First-principles data

1. lithium thallium indium fluoride (LiTl2InF6) (Fm-3m, #225), Sn_In, substituted fraction x = 1/4: PBE0 theoretical max. energy gap near EF 2.618 eV, theoretical highest occupied to lowest unoccupied eigenvalue gap 2.221 eV, total spin magnetic moment of the cell 1 μ_B, maximum spin magnetic moment on a single atom 0.201 μ_B
2. SrBe3O4 (P-62c), Ba substituting for Sr, 1 in 6: DFT (PBEsol) theoretical max. energy gap near EF 4.186 eV, theoretical highest occupied to lowest unoccupied eigenvalue gap 4.186 eV
3. Ga6PAs5 (P3m1, #156), Hg_Ga (site 3 of 6), substituted fraction x = 1/18: DFT-LDA theoretical max. energy gap near EF 0.246 eV, theoretical highest occupied to lowest unoccupied eigenvalue gap 0.000 eV
4. Janus SnSSe (P3m1, #156), biaxially strained by +0.75% in the (0001) plane: DFT-LDA theoretical max. energy gap near EF 0.527 eV, theoretical highest occupied to lowest unoccupied eigenvalue gap 0.527 eV; vs measured: SnSSe (alloy, P-3m1): band gap = 1.59 eV (nanostructure, diffuse reflectance)
5. SnSiS2Se2 (Pm, #6), neutral V_S (next to 2 Si and 1 Sn), supercell size: 24 atoms: PBE+D3(BJ) theoretical max. energy gap near EF 0.382 eV, theoretical highest occupied to lowest unoccupied eigenvalue gap 0.382 eV
6. ZnSe (I-4m2), In substituting for Zn, under -1% of biaxial strain in the (001) plane, 6.25% In: DFT (PBE) theoretical max. energy gap near EF 0.897 eV, theoretical highest occupied to lowest unoccupied eigenvalue gap 0.000 eV; vs measured: undoped ZnSe (F-43m): band gap = 2.67 eV (300 K, direct)
7. TiSiC2 (P1): hybrid DFT (HSE06) theoretical max. energy gap near EF 1.213 eV, theoretical highest occupied to lowest unoccupied eigenvalue gap 1.213 eV
8. Th2SiGeO8 (I-4m2, #119), neutral V_Si, supercell size: 48 atoms: DFT (PBEsol) theoretical max. energy gap near EF 3.760 eV, theoretical highest occupied to lowest unoccupied eigenvalue gap 0.048 eV
9. SnSi5Ge6 (P3m1): B3LYP theoretical max. energy gap near EF 0.488 eV, theoretical highest occupied to lowest unoccupied eigenvalue gap 0.488 eV
10. monoclinic scheelite BiVO4, Sn_Bi, substituted fraction x = 1/4: WC (remark: doubtful: the moment doesn't fit the electron count, so bands are partly filled on this k-mesh) theoretical max. energy gap near EF 1.103 eV, theoretical highest occupied to lowest unoccupied eigenvalue gap 0.000 eV
11. ordered Mg0.25Zn0.75O (P3m1, #156), neutral V_Zn (site 2 of 3), supercell size: 32 atoms: DFT-LDA (remark: doubtful: the moment doesn't fit the electron count, so bands are partly filled on this k-mesh) theoretical max. energy gap near EF 1.316 eV, theoretical highest occupied to lowest unoccupied eigenvalue gap 0.000 eV; vs measured: Mg0.25Zn0.75O (alloy, P63mc): band gap = 3.83 eV (film, optical absorption)
12. GaAl2B2N5 (Cm), Mg substituting for Al (site 1 of 2), 25% Mg: hybrid DFT (HSE06) (remark: doubtful: the moment doesn't fit the electron count, so bands are partly filled on this k-mesh) theoretical max. energy gap near EF 3.192 eV, theoretical highest occupied to lowest unoccupied eigenvalue gap 0.000 eV, total spin magnetic moment of the cell 0.666 μ_B, maximum spin magnetic moment on a single atom 0.214 μ_B